Calculated properties

Crystal	Space group	System	Theory	Result	experiment
WB4	Immm	-	DFT (PBEsol)	density of states N(E) averaged over approximately E$_F$ ± 0.2 eV 0.079 states/eV per atom; shear modulus (VRH average) 258.4 GPa; Hill-averaged Young's modulus 603.3 GPa	-
TaNbC2	P-6	at 8 GPa	DFT (PBEsol)	calculated energy gap 0.00 eV	-
NbRuO$_4$	Cmmm	lattice parameters set to TaNbO$_4$ values	DFT (PBEsol)	density of states N(E) averaged over approximately E$_F$ ± 0.2 eV 0.629 states/eV per atom	-
Sn2LaTaO6	R-3	-	DFT (PBE)	reciprocal of the direction-averaged inverse hole effective mass 0.711 m0	-
AlGaScInSe$_6$	R3	-	SCAN	calculated energy gap 1.28 eV	-
AgZr$_2$	I4/mmm	[100] axis strained by +2%, remaining dimensions unchanged	DFT (PBE)	average nearest-neighbour interatomic distance 3.059 Å; d$_{min}$(Ag–first shell) 3.059 Å; longest center-to-vertex distance in the Ag coordination polyhedron 3.328 Å	-
ZrO2	P42/nmc	+3.6% uniaxial strain along [110]	MACE-MPA-0 (machine-learned potential)	cell volume per atom 12.0 Å³/atom	unstrained ZrO2 (P42/nmc): volume = 11.13 Å³/atom (diffraction)
W$_7$Na	P$\bar{4}$m2	-	PET-OMAD-S (machine-learned potential)	cell volume per atom 16.0 Å³/atom	-